First-principles data

- In2SiS3 (space group P-1): GW (G0W0 from r2SCAN) theoretical bandgap 2.78 eV
- Co2Te3O8 (space group C2/c): r2SCAN+U theoretical bandgap 3.23 eV
- K2MnGe3O8 (space group R3m): DFT-HSE06 theoretical bandgap 1.86 eV
- V2OF8 (space group P2/c): r2SCAN+U theoretical bandgap 2.70 eV
- Al4SnO7 (space group Pmn21): GW (G0W0 from HSE06) theoretical bandgap 6.43 eV
- Na3Au3As2 (space group R-3m): r2SCAN+rVV10 theoretical bandgap 0.00 eV
- MgCr2Se4 (space group Fd-3m): DFT-HSE06 theoretical bandgap 1.56 eV
- Pb2PtO4 (space group Pbam): DFT-HSE06 theoretical bandgap 1.11 eV
- Tl2BaTe2 (space group R-3m): DFT-HSE06 theoretical bandgap 1.78 eV
- NaGaSe2 (space group I4/mcm): HSE06 with spin-orbit coupling theoretical bandgap 2.57 eV
- In2Ga4O9 (space group P-3c1): G0W0 with spin-orbit coupling theoretical bandgap 4.16 eV
- body-centered tetragonal lithium boronitride: DFT-HSE06 theoretical bandgap 4.51 eV
- Al2TeS2 (space group Cc): DFT-HSE06 theoretical bandgap 2.25 eV
- CsSc5Se8 (space group C2/m): DFT-HSE06 theoretical bandgap 1.95 eV
- LaBO3 (space group Pnma): DD-r2SCANH with spin-orbit coupling theoretical bandgap 8.08 eV
- Y4In2O9 (space group P21/c): DFT-HSE06 theoretical bandgap 3.75 eV
- Mn5Ge (space group Cmmm): DFT-r2SCAN theoretical bandgap 0.00 eV
- orthorhombic perovskite cadmium hafnate: DD-r2SCANH with spin-orbit coupling theoretical bandgap 4.87 eV
- CaLuCuS3 (space group Cmcm): DFT-HSE06 theoretical bandgap 2.29 eV
- β-gallium sesquioxide: DFT-r2SCAN theoretical bandgap 3.02 eV [lab value: band gap 4.9 eV (monoclinic)]
- TiGaAl (space group I41/amd): DFT-r2SCAN theoretical bandgap 0.00 eV
- Tl4Sn (space group R-3m): r2SCAN+rVV10 theoretical bandgap 0.00 eV
- LiScO2 (space group I41/amd): GW (G0W0 from r2SCAN) theoretical bandgap 6.78 eV
- wurtzite GaP (space group P63mc): DFT-HSE06 theoretical bandgap 2.17 eV [lab value: GaP (P63mc): band gap 2.19 eV (nanostructure, film, 10 K, photoluminescence excitation)]